Computed values

Calculations on In12P6BiSb4As in Cm with PBEsol yield a mean distance from As to its 4 nearest neighbours of 2.623 Å and a mean distance from Bi to its 4 nearest neighbours of 2.826 Å.
Calculations on a Mn substitutional on Cu (MnCu) (next to 4 Cu and 8 Ni) in Cu$_3$Ni$_5$ in I4/mmm (16.7% Mn doping) with PBE (remark: doubtful) yield a density of states within about 0.4 eV of the Fermi level of 1.119 states/eV per atom and a spin polarisation near the Fermi level of -35.57 %.
With PBE, we obtain for a slab cut parallel to the (100) plane of TiIrSi$_2$ (approximately 8 Å thick, indexed in the ordered unit cell, with Ru on the outermost Ir sites) a density of states within about 0.2 eV of the Fermi level of 0.594 states/eV per atom.
Calculations on Li$_2$SO in P6$_3$mc with MACE-MPA-0 (machine-learned potential) yield a volume of 12.6 Å³ per atom.
With PBEsol, we obtain for the (110) Si$_3$C surface in Imm2 (9.7 Å thick) a work function of 4.60 eV.
With PBEsol, we obtain for ScAl$_5$In$_2$N$_8$ in P2/m a theoretical band gap of 2.13 eV.
With HSE06, we obtain for InGa$_3$Se$_4$ in P3m1 (biaxially strained by -1% in the (0001) plane) a theoretical widest gap near the Fermi level of 1.623 eV and a theoretical gap between filled and empty levels of 1.623 eV.
Calculations on a free-standing 2D crystal of rhombohedral graphite (carbon) (1 layer thick) with r²SCAN+rVV10 (remark: doubtful) yield a work function of 4.28 eV. Experimentally, C (graphene, P63/mmc) has a work function of 4.6 eV (monolayer).
With HSE06, we obtain for a neutral vacant vanadium site ($\mathrm{Va_{V}}$) in MoVS$_2$Te$_2$ in P3m1 (24 atoms/cell) a net spin moment of the cell of 1.203 μB and a largest spin moment on one atom of 0.838 μB.
With PET-OMat-S+D3(BJ) (machine-learned potential), we obtain for Cu$_3$TaSe$_2$S$_2$ in Cmm2 a volume of 20.6 Å³ per atom.
Calculations on the (100) surface of FeCoB2 in Pmn21 (7.5 Å film) with PBE yield a surface energy of 2.98 J/m².
With LDA, we obtain for a sheet of SnSSe in P3m1 (3 layers) (remark: doubtful) an ionization energy of 6.02 eV.
With PBEsol, we obtain for the (0001) A-type gadolinium oxide surface (11.7 Å thick) an ionization energy of 5.85 eV.
Calculations on a neutral native H interstitial ($\mathrm{H_{i}}$) in ScNbH$_2$ in Pmmm (pure-element reservoirs, 32-atom supercell) with PET-OMAD-S (machine-learned potential) yield a formation energy of -0.81 eV.
Calculations on monoclinic zirconia with LDA yield a volume of 11.3 Å³ per atom. Experiment gives it a volume of 11.73 Å³/atom (298 K, diffraction).
With HSE06, we obtain for the (111) cubic silver oxide surface in Pn$\bar{3}$m (10.9 Å thick) an ionization energy of 5.74 eV.
With PBE, we obtain for the (110) half-Heusler YAuPb surface (7.1 Å thick) a density of states within about 0.2 eV of the Fermi level of 0.949 states/eV per atom.
With MS2, we obtain for a sheet of WMoSTe3 in Pmc21 (1 layer) (remark: doubtful) an ionization energy of 4.78 eV.
Calculations on the (110) surface of diamond cubic Si in Fd-3m (15.4 Å film, hydrogen-capped) with PBEsol yield an ionization energy of 4.61 eV.
Calculations on the (11-20) surface of Mg4CdS5 in R3m (4.1 Å film) with revTPSS yield an ionization energy of 6.60 eV.
With r²SCANh, we obtain for Sb₂SeSTe in P2/m, no. 10 a theoretical widest gap near the Fermi level of 1.016 eV and a theoretical gap between filled and empty levels of 1.016 eV.
Calculations on the (110) rock-salt lutetium monosulfide surface (9.4 Å thick) with WC yield a density of states within about 0.2 eV of the Fermi level of 0.665 states/eV per atom.
Calculations on the (10$\bar{1}$0) HfTi$_2$N$_3$ surface in P$\bar{3}$m1 (5.4 Å thick) with PBE yield a mean distance to the nearest neighbour of 1.959 Å, a distance between the film's outermost nuclei of 4.178 Å and a shortest distance between two atoms of 1.919 Å.
Calculations on the (110) W$_3$Mo$_2$ surface in I4/mmm (8.9 Å thick) with PBEsol yield a work function of 4.84 eV.